Computed values

| Compound | Space group | Case | Functional | Remark | Highest-frequency Γ mode without LO–TO splitting [cm^-1] | measured |
|---|---|---|---|---|---|---|
| FeAsO₄ | I4₁md, tetragonal | - | PET-OMat-S (machine-learned potential) | without LO-TO splitting | 761 | - |
| WAl₃ | Pm3̄m, cubic | - | EAM (force field) | without LO-TO splitting | 283 | - |
| Cs₂GeCl₅Br | I4mm, tetragonal | [110] axis strained by +1.6%, remaining dimensions unchanged | HISS | without LO-TO splitting | 320 | - |
| beta-HgS | F-43m | - | LDA+SOC | without LO-TO splitting | 182 | HgS (F-43m): highest zone-centre phonon = 177 cm⁻¹ (film, optical spectra) |
| TaFe₂Ni | P4/mmm, tetragonal | under an applied pressure of 2.5 GPa | DFT-r2SCAN | without LO-TO splitting | 288 | - |
| ordered In₀.₇₅Al₀.₂₅P₀.₇₅As₀.₂₅ | Amm2, orthorhombic | +2.4% biaxial strain in (010), no Poisson relaxation | r2SCAN+D3(BJ)-ATM | without LO-TO splitting | 383 | - |
| γ-MoC | P6̄m2, hexagonal | - | PET-OMAD-S (machine-learned potential) | without LO-TO splitting | 590 | - |
| Be₃ZnSe₃Te | Pm, monoclinic | - | DFT-PBEsol | without LO-TO splitting | 515 | - |
| YZr₂N₃ | I4/mmm, tetragonal | - | DFT-PBEsol | without LO-TO splitting | 511 | - |
| RhCoP | P4/nmm, tetragonal | - | DFT-PBEsol | without LO-TO splitting | 490 | - |
| Ba₂GaSn | Amm2, orthorhombic | - | DFT-PBEsol | without LO-TO splitting | 154 | - |
| orthorhombic Sb₂S₃ | - | ε_biax = +4.5% in the (001) plane | r2SCAN+D3(BJ) | without LO-TO splitting | 339 | - |